First-principles data

In3AlN4 [No. 6] was studied in BLYP, where its calculated band gap equals 0.52 eV.
In experiments on bulk Ta2C (P-3m1), the band gap is 0 eV (a metal, no gap). Within PBE, anti-CdI2-type ditantalum carbide (10-10) (13.5 Å thin film) is found to have a calculated band gap of 0.00 eV.
Within HSE06@PBE, In6Se5S [No. 8] is found to have a calculated band gap of 0.96 eV.
As measured, CdCl2 (R-3m) has a band gap of 6.4 eV (single crystal, near-normal-incidence reflectance). cadmium dichloride [No. 166] was studied in PBE0@PBE, where its calculated band gap equals 5.52 eV.
Within WC, the (11-20) surface of MgCdTe2 [P3m1] (4.6 Å film) is found to have a calculated band gap of 2.92 eV.
A two-dimensional crystal of Zr8S12Te3Se was studied in PBEsol, where its calculated band gap equals 0.00 eV.
Within vdW-DF-C09, TiNbO4 [No. 65] is found to have a calculated band gap of 0.00 eV.
A (001)-oriented slab of IrGe (approx. thickness 9 Å, Pb instead of the outermost Ge) was studied in PBEsol, where its calculated band gap equals 0.00 eV.